We ran HSE06 on the (11-20) surface of MgCd2O3 (P3m1) (8.7 Å film) and found that its electron affinity (EA) is 4.25 eV.
In the lab, ZrO2 (phase not stated) shows an electron affinity of 2.4 eV. When the (010) surface plane of monoclinic ZrO₂ (P2₁/c) (10.4 Å slab) is calculated with LDA, the electron affinity (EA) is 1.77 eV.
When the (101̄1) surface plane of trigonal BaCd₂Sb₂ (P3̄m1) (3.7 Å slab) is calculated with LDA, the electron affinity (EA) is 3.20 eV.
When an ultrathin sheet of monoclinic Sn₂SSe₃ (Cm) (3L) is calculated with TPSS (remark: doubtful), the electron affinity (EA) is 5.15 eV.
We ran HSE06@PBE on the (110) surface plane of zircon-type BTaO₄ (8.8 Å slab) and found that its electron affinity (EA) is 3.91 eV.
We ran PBEsol on the (112̄0) surface plane of rhombohedral MgSnCS (R3m) (3.8 Å slab) and found that its electron affinity (EA) is 4.40 eV.
In experiments on the (110) surface of InP (F-43m), the electron affinity is 4.38 eV (single crystal, (110) face, photoelectric threshold minus gap). When the (110) surface plane of InP (4.2 Å slab) is calculated with PBEsol, the electron affinity (EA) is 3.68 eV.
When the (112̄0) surface plane of rhombohedral Cd₃HgSeTe₃ (R3m) (6.8 Å slab) is calculated with PBEsol, the electron affinity (EA) is 3.98 eV.
We ran PBE on the (112̄0) surface plane of rhombohedral In₂PSb (R3m) (4.4 Å slab) and found that its electron affinity (EA) is 3.66 eV.
When a neutral vacant Mo site in a sheet of MoS₂ (supercell of 36 atoms at an in-plane biaxial strain of -2.4%) is calculated with RPBE, the electron affinity (EA) is 5.18 eV.
When the (110) surface of 3C-SiC (F-43m) (12.3 Å film, hydrogen-capped) is calculated with r2SCAN, the electron affinity (EA) is 3.10 eV.
We ran HSE06@PBE on the (110) surface of zinc-blende SiGe (F-43m) (11.7 Å film, hydrogen-capped) and found that its electron affinity (EA) is 3.20 eV.
We ran PBE+D3(BJ) on an ultrathin sheet of 3R-MoSSe (R3m) (2L) (remark: doubtful) and found that its electron affinity (EA) is 3.57 eV.
When the (001) surface of YbTe (Fm-3m) (15.6 Å film) is calculated with r2SCAN+D4 (remark: 4f levels left out), the electron affinity (EA) is 3.07 eV.
We ran PBE on the (100) surface plane of zircon (ZrSiO₄) (9.9 Å slab) and found that its electron affinity (EA) is 3.22 eV.
In experiments on AlN (wurtzite, P63mc), the electron affinity is 1.9 eV (298 K). We ran PBE+D3(BJ) on the (10-10) surface of wurtzite AlN (P63mc) (5.4 Å film) and found that its electron affinity (EA) is 3.20 eV.
When the (112̄0) surface plane of rhombohedral Ga₂AsBi (R3m) (8.5 Å slab) is calculated with PBEsol, the electron affinity (EA) is 3.91 eV.
We ran r2SCAN on the (112̄0) surface plane of trigonal InGaPSb (P3m1) (6.4 Å slab) and found that its electron affinity (EA) is 4.59 eV.
We ran HSE06 on an ultrathin sheet of monoclinic W₂S₃Se (Cm) (2L) (remark: doubtful) and found that its electron affinity (EA) is 3.32 eV.
We ran LDA on the (112̄0) surface plane of rhombohedral Al₃BAs₄ (R3m) (9.6 Å slab) and found that its electron affinity (EA) is 4.73 eV.
We ran HSE06 on an ultrathin sheet of ZrTiS₆ (remark: doubtful) and found that its electron affinity (EA) is 4.77 eV.
When the (010) surface plane of monoclinic Si₂COS (Cc) (6.2 Å slab) is calculated with PBEsol, the electron affinity (EA) is 2.88 eV.
We ran PBE on the (100) surface plane of matlockite-type BaFI (9.2 Å slab) and found that its electron affinity (EA) is 0.89 eV.
We ran PBE0@PBE on a sheet of Al4Te2SeS and found that its electron affinity (EA) is 3.36 eV.
When KCl (Fm-3m) is measured, the electron affinity is 0.38 eV (single crystal, additively coloured crystal with K colloids, 300-450 C, assuming metal work function 2.2 eV, electronic conductivity temperature dependence). When the (110) surface of rock-salt KCl (Fm-3m) (11.3 Å film) is calculated with r2SCAN, the electron affinity (EA) is 0.94 eV.
When a (112̄0)-cut slab of CdS (thickness ~8 Å, Se replacing the outermost S atoms) is calculated with HSE03, the electron affinity (EA) is 3.85 eV.
In the lab, SnSe (orthorhombic (GeS-type, Pnma)) shows an electron affinity of 4.03 eV ((100) face, photoemission plus optical absorption). We ran optB88-vdW on an ultrathin sheet of alpha-SnSe (Pnma) (3L) and found that its electron affinity (EA) is 3.81 eV.
When the (112̄0) surface plane of trigonal In₂GaAs₃ (P3m1) (4.2 Å slab) is calculated with PBE+D3, the electron affinity (EA) is 3.40 eV.
We ran HSE06@PBE on the (112̄0) surface plane of trigonal Ga₂AlP₃ (P3m1) (5.8 Å slab) and found that its electron affinity (EA) is 4.87 eV.
We ran r2SCAN on the (010) surface plane of monoclinic PbZnO₂ (P2₁/m) (5.5 Å slab) and found that its electron affinity (EA) is 2.41 eV.
We ran PBEsol on a (10-10) film of CdSe (about 15 Å thick) and found that its electron affinity (EA) is 4.68 eV.
When a (110)-cut slab of GaSb (thickness ~9 Å, Bi replacing the outermost Sb atoms) is calculated with HSE06, the electron affinity (EA) is 3.44 eV.